Calculated properties

[r2SCAN meta-GGA] fluorite ZrO2, at p = 8 GPa: volume per atom = 10.7 Å3/atom; vs lab value: ZrO2 (Fm-3m) at ambient pressure: volume = 10.99 Å³/atom (diffraction)
[MACE-MPA-0 (machine-learned potential)] Hg5MnSe2Te4 (space group Cm, No. 8): Voigt–Reuss–Hill shear modulus = 12.71 GPa, Young's modulus E in the Hill approximation = 34.20 GPa
[PBE+U] V2Co2O3F9 (space group C2): net magnetization = 0.44 μB per atom
[DFT (PBE)] Heusler ZrCu2Al (space group Fm-3m, No. 225): elastic modulus C44 = 62.76 GPa, ν_H = 0.338, v_L (polycrystal) = 5.340 km s⁻¹, v_t (polycrystal) = 2.645 km s⁻¹, Debye characteristic temperature from elastic data = 356.2 K